[DFT (PBEsol)] Li₆BiAs (lithium bismuth arsenide) [P4/mmm, no. 123]: lowest zone-center optical phonon frequency (negative if imaginary) = 38.46 cm^-1
[DFT (PBEsol)] orthorhombic copper germanium selenide [Imm2, no. 44]: volume = 21.3 Å3/atom; vs experimental value: Cu2GeSe3 (Cc): volume 21.48 Å³/atom (293 K, diffraction)
[WC] Ru-Pt-Ag-Al compound Ru₂PtAgAl [I4mm, no. 107], +3% strain applied along the [110] axis: mean density of states in a window of roughly ±0.2 eV centred on E_F = 1.130 states/eV per atom, tension-positive uniaxial stress = 4.869 GPa
[vdW-DF-cx] In₄Ga₃AlN₈ (indium gallium aluminum nitride) [P3m1, no. 156], (11-20) biaxial strain, ε = -0.5% (remark: doubtful: the gap is so narrow that the bands may be crossed or inverted): calculated min. direct gap = 0.117 eV
[PET-MAD-S 1.6 (machine-learned potential)] InGaAlP₃ (indium gallium aluminum phosphide) [P3m1, no. 156]: lowest zone-center optical phonon frequency (negative if imaginary) = 40.11 cm^-1
[WC] LuN [Fm-3m], -0.8% biaxial strain in the (001) plane: mean density of states in a window of roughly ±0.2 eV centred on E_F = 0.047 states/eV per atom
[SCAN] HfNb₅N₆ (hafnium niobium nitride) [Cmmm, no. 65]: mean density of states in a window of roughly ±0.4 eV centred on E_F = 0.420 states/eV per atom
[HSE06 hybrid DFT] BaGeF6 [R-3m]: calculated E_gap = 7.94 eV
[DFT (PBE)] Sc3YGaN5 [R3m]: formation energy = -1.41 eV/atom
[EAM (force field)] Co-Ag-Cu compound CoAgCu₃ [Imm2, no. 44] (remark: doubtful: it relaxed to a cell whose proportions differ from the given one's by over 8%): volume = 13.1 Å3/atom
[DFT (PBEsol)] CaPbTi₂O₆ (calcium lead titanium oxide) [Pmm2, no. 25], -1.5% strain applied along the [010] axis: longest O–neighbour distance in the first coordination sphere = 1.983 Å, mean lateral strain ε_lat = 0.994 %
[PET-OMat-S (machine-learned potential)] LiHgSnSb₂ (lithium mercury tin antimonide) [P-4m2, no. 115]: formation energy = -0.08 eV/atom
[DFT-LDA] ZrTi₂CrC₄ (zirconium titanium chromium carbide) [C2/m, no. 12]: magnetic moment per atom = 0.09 Bohr magnetons per atom
[HSE06 hybrid DFT] BiSbI₆, 2D sheet, uniaxial Δa/a_0 = -2%, with a the shortest lattice vector: ionization energy = 6.82 eV
[GFN1-xTB (tight binding)] 24R-silicon carbide, (0001) biaxial strain, ε = +1%: m_e* = 0.61 m₀; vs experimental value: unstrained SiC (phase not stated): electron mass 0.6 m_e
[DFT (PBEsol)] NaBiNb₂O₆ (sodium bismuth niobium oxide) [P4mm, no. 99]: mean density of states in a window of roughly ±0.2 eV centred on E_F = 0.436 states/eV per atom